Simulation summary

When a (001)-oriented surface of LaDyO$_2$Cl$_2$ (space group P2$_1$/m) is calculated with r2SCAN+rVV10 (remark: 4f levels left out), the ionisation energy is 7.6 eV.
We ran r²SCAN on a (210)-oriented surface of MgRe$_2$N$_4$ (space group Pnnm) and found that its E$_{surf}$ is 2.1 J m⁻².
When Zr$_2$IrPd$_2$Cd$_2$ (space group I4/mmm) is calculated with r²SCAN, the magnetic moment per atom is 0.0 μB per atom.
We ran r2SCAN+rVV10 on Ba3Zr2S7 (space group P42/mnm) and found that its elongation of the equilibrium crystal shape is 1, its Wulff shape flatness is 1.41, its area fraction of the dominant facet family in the Wulff shape is 40 %, its Wulff-averaged surface energy is 0.61 J m⁻², its E$_f$ of a 5 nm nanoparticle is -2.073 eV atom⁻¹ and its equilibrium morphology sphericity is 0.87.
We ran r2SCAN+U on AgMnTeO$_6$ (space group C2) (remark: the magnetic order is undecided) and found that its highest magnetic moment on any atom is 2.57 Bohr magnetons, its saturation magnetization is 0.00 T and its FM stabilisation energy against the most favourable competing order is -37 meV per magnetic atom.
When MgS2O7 (space group P-1) is calculated with r²SCAN, the shear modulus G is 21 GPa and the E is 54 GPa.
We ran r2SCAN+rVV10 on LiMg4InO6 (space group P4/nmm) and found that its shear modulus G is 115 GPa and its E is 277 GPa.
We ran r2SCAN+rVV10 on Bi$_2$ZnCl$_4$ (space group R-3c) and found that its calculated E$_g$ is 1.6 eV.
When a (11-21)-oriented surface of Ti$_6$O$_2$N (space group P-31m) is calculated with r²SCAN, the E$_{surf}$ is 2.1 J m⁻².
When W9As (space group P4/nmm) is calculated with r²SCAN, the D$_{calc}$ is 17.53 g/cm^3, the energy relative to competing phases is 49 meV atom⁻¹, the cohesion energy is 7.43 eV atom⁻¹ and the density of states at the Fermi level is 0.46 per eV per atom.
As measured, Cu2ZnSiS4 (Pmn21) has a volume of 18.26 Å³/atom (296 K, diffraction). We ran r²SCAN on Cu$_2$ZnSiS$_4$ (space group Pc) and found that its atomic volume is 18 Å^3/atom.
We ran r²SCAN on Ga$_{12}$O$_{17}$S (space group Cm) and found that its atomic volume is 11 Å^3/atom.